Q: What does r²SCAN give for tetragonal CuHg₂AlSe₄ [I4̄2m, no. 121]?
A: The calculated band gap is 0.2 eV.

Q: What does GGA-PBEsol give for monoclinic InGa₆N₄Sb₃ [Cm, no. 8]?
A: The mean atomic volume is 18 Å3/atom.

Task: estimate the r²SCAN+D3(BJ) result for orthorhombic Y₂Cu₂In [Immm, no. 71].
Answer: mean atomic volume 21 Å3/atom

Task: estimate the HLE17 result for monoclinic magnesium metaniobate (MgNb₂O₆) [C2/m, no. 12].
Answer: hole conductivity effective mass (directional harmonic mean) 2.693 m_e

Q: What does r²SCAN give for Ag2PbBr4 [C2/m] (remark: doubtful: it relaxed to a cell whose proportions differ from the given one's by over 8%)?
A: The bulk modulus B is 23 GPa.

Task: estimate the r²SCAN result for orthorhombic Ru₃CN₂ [Amm2, no. 38] (on the lattice of Ta3CN2).
Answer: lowest Γ-point phonon frequency excluding acoustic modes (imaginary reported as negative) -176.8 cm⁻¹

Q: What does PET-OMAD-S+D3(BJ) (machine-learned potential) give for monoclinic Ba₃Sr₃SSe₃Te₂ [Cm, no. 8]?
A: The bulk modulus B is 42 GPa.

Task: estimate the DD-RSH-CAM result for SbO2 [C2/c] (on the lattice of BiO2).
Answer: calculated band gap 3.5 eV
In experiments on unstrained SbO2 (phase not stated), the optical gap is 2.95 eV (UV spectroscopy).

Q: What does HSE06+D3(BJ) give for monoclinic BiIn₂SbTe₆ [Pm, no. 6]?
A: The calculated direct gap Eg,dir is 0.645 eV.

Q: What does HSE give for tetragonal YTaAs [I4/mmm, no. 139] (+0.75% biaxial strain in the (001) plane)?
A: The lowest Γ-point phonon frequency excluding acoustic modes (imaginary reported as negative) is 120.6 cm⁻¹.

Task: estimate the r²SCAN result for MgCu6In [P-6m2].
Answer: D(E) averaged from about 0.2 eV below to about 0.2 eV above EF 0.308 states/eV per atom

Q: What does GGA-PBEsol give for orthorhombic ZrInSn [Cmcm, no. 63]?
A: The Debye characteristic temperature from elastic data is 308.3 K.

Q: What does GGA-PBEsol give for Mg4STe3 [Amm2]?
A: The enthalpy of formation is -0.9 eV atom⁻¹.

Task: estimate the LAK result for orthorhombic Nb₂TaMo [Pmmm, no. 47] (on the lattice of Nb2WMo).
Answer: D(E) averaged from about 0.2 eV below to about 0.2 eV above EF 1.087 states/eV per atom and average vF 5.654 10⁵ m/s

Q: What does GLLB-SC give for BaCu2GeS4 [P3121] (+1.6% biaxial strain in the (0001) plane)?
A: The calculated direct gap Eg,dir is 2.299 eV.
Measurements on unstrained BaCu2GeS4 (P3121) find a band gap of 2.47 eV (powder).

Task: estimate the GGA-PBEsol result for tetragonal BeCdGe₂P₄ [I4̄, no. 82] (remark: without LO-TO splitting).
Answer: highest phonon wavenumber at q = 0 (without LO–TO splitting) 535 cm⁻¹

Q: What does GGA-PBEsol give for tetragonal HfCo₂Si₂ [I4/mmm, no. 139]?
A: The phonon contribution to the basal-plane electrical resistivity at 300 K is 18.55 micro-ohm cm, the c-axis ρe-ph at 300 K is 7.603 micro-ohm cm, the λep is 0.217 and the electron MFP at 300 K is 10.43 nm.

Task: estimate the BLYP result for cubic TiNH [F4̄3m, no. 216].
Answer: lowest Γ-point phonon frequency excluding acoustic modes (imaginary reported as negative) -200.8 cm⁻¹

Q: What does r²SCAN+D4 give for cubic ordered Zn₀.₂₅Cd₀.₇₅S [P4̄3m, no. 215]?
A: The total (electronic + ionic) dielectric constant is 9.

Q: What does GGA-PBEsol give for full-Heusler MnCo₂Ge (-0.8% uniaxial strain along [111])?
A: The net magnetic moment μ is 1.2 μ_B/atom.
Experiment gives unstrained MnCo2Ge (Fm-3m) a saturation moment per atom of 1.267 μB (5 K, SQUID magnetometry).

Task: estimate the GGA-PBEsol result for IrSbP [P21/c].
Answer: hole conductivity effective mass (directional harmonic mean) 0.431 m_e, isotropic shear modulus μ (Hill approximation) 103.5 GPa, modulus of elasticity (Hill average) 257.5 GPa, ν (Hill average) 0.244 and vL (polycrystal) 5.424 km s⁻¹

Q: What does GGA-PBEsol give for LiScNiGe [F-43m] (on the lattice of LiScNiSi)?
A: The largest atomic spin magnetic moment is 0.000 Bohr magnetons.

Task: estimate the HISS result for orthorhombic Zr₂MgIn [Pmmm, no. 47].
Answer: speed of sound (shear waves, polycrystal) 2.761 km s⁻¹ and Debye characteristic temperature from elastic data 327.6 K

Q: What does PET-MAD-S 1.6 (machine-learned potential) give for Li2HgI4 [I-42m] (at 0.5 GPa)?
A: The mean atomic volume is 36 Å3/atom.

Q: What does GGA-PBEsol give for tetragonal V₂Co₃Al [P4/mmm, no. 123]?
A: The unit-cell edge length a is 2.850 angstrom, the c-axis lattice parameter is 8.572 angstrom, the crystallographic density Dx is 7.289 g cm⁻³, the nearest-neighbor distance averaged over all atoms is 2.450 angstrom and the mean Co–neighbor distance (14 nearest neighbors) is 2.634 angstrom.

Q: What does r²SCAN give for Sc3Ru2Zn [P4/mmm]?
A: The calculated band gap is 0.0 eV.

Q: What does GW (G0W0 from r²SCAN) give for Al2BP2As [P3m1] (-1.5% biaxial strain in the (10-10) plane, other dimensions held)?
A: The calculated direct gap Eg,dir is 2.276 eV.

Task: estimate the GGA-PBEsol result for tetragonal NaIn₂SbTe₂ [I4̄m2, no. 119].
Answer: c33 39.27 GPa, c44 3.30 GPa, ν (Hill average) 0.387, vL (polycrystal) 2.794 km s⁻¹, speed of sound (shear waves, polycrystal) 1.200 km s⁻¹ and Debye characteristic temperature from elastic data 121.2 K

Q: What does WC give for trigonal Co₂AlGe₂ [P3̄m1, no. 164] (+2% biaxial strain in the (0001) plane)?
A: The calculated band gap is 0.0 eV.

Task: estimate the r²SCAN+rVV10 result for HfN2O6F2 [P-3m1] (remark: doubtful: it includes the strain energy of another functional's geometry).
Answer: enthalpy of formation -1.1 eV atom⁻¹

Q: What does HSE06+D3 give for rhombohedral LaH₂Br [R3̄m, no. 166]?
A: The crystallographic density Dx is 4.902 g cm⁻³, the nearest-neighbor distance averaged over all atoms is 2.523 angstrom, the unit-cell edge length a is 4.020 angstrom and the first-shell ⟨d⟩ at the H site is 2.492 angstrom.

Q: What does MACE-MPA-0 (machine-learned potential) give for Ta2Nb2CN3 [Amm2]?
A: The isotropic shear modulus μ (Hill approximation) is 144.2 GPa, the modulus of elasticity (Hill average) is 380.7 GPa, the ν (Hill average) is 0.320, the vL (polycrystal) is 6.949 km s⁻¹, the speed of sound (shear waves, polycrystal) is 3.577 km s⁻¹ and the Debye characteristic temperature from elastic data is 535.0 K.